## wurtzite BeO [P63mc]
r2SCAN meta-GGA results
lattice parameter along the a axis: 2.690 angstrom
lattice parameter c: 4.370 angstrom
expt.: a = 2.7 Å (hP4)

## cubic CaZrO3 [Pm-3m]
revTPSS results
lattice parameter along the a axis: 4.124 angstrom
expt.: a = 4.02 Å (diffraction)

## claudetite (As2O3) [P21/c]
r²SCAN0 results
lattice parameter along the a axis: 4.566 angstrom
cell length b: 13.236 angstrom
lattice parameter c: 6.800 angstrom
β: 127.90 deg
expt.: a = 4.546, b = 13.001 Å (X-ray diffraction, on the paper's own axes)

## SrIn2As2 [#194]
PBE+D3 results
lattice parameter along the a axis: 4.241 angstrom
lattice parameter c: 18.072 angstrom
expt.: a = 4.222, c = 18.11 Å (hexagonal EuIn2P2 type, single crystal, 200 K, single-crystal X-ray diffraction)

## SmPd2Al3 [#191]
RPBE results
lattice parameter along the a axis: 5.490 angstrom
lattice parameter c: 4.262 angstrom
expt.: a = 5.397, c = 4.199 Å (single crystal, 20 K, single-crystal neutron diffraction)

## wurtzite silver monoiodide
r²SCAN+D4 results
lattice parameter along the a axis: 4.622 angstrom
lattice parameter c: 7.560 angstrom
expt.: a = 4.58, c = 7.49 Å (wurtzite, 93 K)

## YAlO3 [Pnma]
PBE+D3 results
lattice parameter along the a axis: 5.342 angstrom
cell length b: 7.391 angstrom
lattice parameter c: 5.181 angstrom
expt.: a = 5.33, b = 7.37, c = 5.18 Å (on the paper's own axes)

## MgZn2-type ScOs2
HSE06+D3 results
lattice parameter along the a axis: 5.091 angstrom
lattice parameter c: 8.485 angstrom
expt.: a = 5.188, c = 8.505 Å (MgZn2 type (C14))

## K3NaSn3Se8 [P4/nbm]
HSEsol results
lattice parameter along the a axis: 8.132 angstrom
lattice parameter c: 13.665 angstrom

## CaTe2O5 [#14]
revPBE results
lattice parameter along the a axis: 9.984 angstrom
cell length b: 6.089 angstrom
lattice parameter c: 11.231 angstrom
β: 112.54 deg

## marcasite chromium diantimonide
optB88-vdW results
lattice parameter along the a axis: 6.037 angstrom
cell length b: 6.916 angstrom
lattice parameter c: 3.340 angstrom
expt.: a = 6.027, b = 6.874, c = 3.272 Å (diffraction, on the paper's own axes)

## HoIr2 [#227]
vdW-DF3-opt2 results
lattice parameter along the a axis: 7.508 angstrom
expt.: a = 7.49 Å (C15 Cu2Mg type)

## vacancy-ordered double perovskite rubidium hexabromostannate(IV)
r2SCAN meta-GGA results
lattice parameter along the a axis: 10.761 angstrom
expt.: a = 10.678 Å (powder X-ray diffraction)

## Sb5O7I [#14]
r²SCAN+D4 results
lattice parameter along the a axis: 6.803 angstrom
cell length b: 12.732 angstrom
lattice parameter c: 13.531 angstrom
β: 121.15 deg

## dirubidium carbonate (Rb2CO3) [#14]
vdW-DF2 results
lattice parameter along the a axis: 6.009 angstrom
cell length b: 10.392 angstrom
lattice parameter c: 7.248 angstrom
β: 98.30 deg

## Ti5Ge3 [#193]
optB88-vdW results
lattice parameter along the a axis: 7.566 angstrom
lattice parameter c: 5.202 angstrom
expt.: a = 7.537, c = 5.223 Å (diffraction)

## chalcopyrite CdGeP2 [I-42d]
vdW-DF3-opt2 results
lattice parameter along the a axis: 5.761 angstrom
lattice parameter c: 10.888 angstrom
expt.: a = 5.741, c = 10.775 Å (chalcopyrite, 298 K)

## L12 HfRh3
optB86b-vdW results
lattice parameter along the a axis: 3.915 angstrom
expt.: a = 3.916 Å (Cu3Au type)

## RbCu2VS4 [#40]
r2SCAN meta-GGA results
lattice parameter along the a axis: 7.404 angstrom
cell length b: 18.397 angstrom
lattice parameter c: 5.391 angstrom
expt.: a = 7.382, b = 18.187, c = 5.413 Å (293 K, diffraction, on the paper's own axes)

## Re4Si7 [#8]
PBE+D3 results
lattice parameter along the a axis: 23.025 angstrom
cell length b: 3.125 angstrom
lattice parameter c: 8.278 angstrom
β: 92.60 deg

## hcp cobalt metal [#194]
HSE06 hybrid DFT results
lattice parameter along the a axis: 2.499 angstrom
lattice parameter c: 4.468 angstrom
expt.: a = 2.51, c = 4.1 Å (α, hcp)

## Tl4Ta2S11 [P-1]
HSEsol results
lattice parameter along the a axis: 7.853 angstrom
cell length b: 8.918 angstrom
lattice parameter c: 13.121 angstrom
α: 72.57 deg
β: 89.03 deg
interaxial angle gamma: 85.20 deg

## half-Heusler TiPtSn
PBE+D3 results
lattice parameter along the a axis: 6.162 angstrom
expt.: a = 6.16 Å (diffraction)

## Ag2PdO2 [#71]
revPBE results
lattice parameter along the a axis: 3.076 angstrom
cell length b: 4.583 angstrom
lattice parameter c: 10.568 angstrom
expt.: a = 3.008 Å (X-ray powder diffraction, on the paper's own axes)